Compound	Symmetry	Case	observed	Method	Result
PbAs2O6	P-31m, no. 162	-	-	PET-OMAD-S (machine-learned potential)	elastic stiffness coefficient c44 42.04 GPa; Poisson's ratio ν_H in the Hill approximation 0.299; speed of sound (longitudinal, polycrystalline) 5.425 km s⁻¹; transverse wave speed c_T in a polycrystalline solid 2.906 km s⁻¹; Debye characteristic temperature from elastic data 411.3 K
Nb2CGa MAX phase	P63/mmc	-	-	r2SCAN	mean atomic volume 14.5 Å^3/atom
CuAu-ordered Ga2PAs	P-4m2	-3% biaxial strain in the (001) plane	-	PBEsol	transverse wave speed c_T in a polycrystalline solid 3.120 km s⁻¹; Debye characteristic temperature from elastic data 377.3 K
4H-Au	P63/mmc	-	-	LDA+SOC	average DOS within approximately ±0.2 eV of the Fermi level 0.305 states/eV per atom; average Fermi velocity 12.33 10⁵ m/s
Ru2Cu	P-3m1, no. 164	on the lattice of Ru2Ir	-	r2SCAN+rVV10	calculated bandgap energy 0.00 eV
anti-NiAs-type niobium nitride	-	+1% biaxial strain in the (0001) plane	unstrained NbN (phase not stated): resistivity 60 μΩ cm (300 K, prepared by powder nitridation)	r2SCAN	room-temperature resistivity 18.4 μΩ-cm
EuGe2-type calcium disilicide	-	-	volume 22.25 Å³/atom (diffraction)	r2SCAN	mean atomic volume 21.4 Å^3/atom
A15 Nb3Ga	-	-	volume 17.21 Å³/atom (diffraction)	r2SCAN	mean atomic volume 17.2 Å^3/atom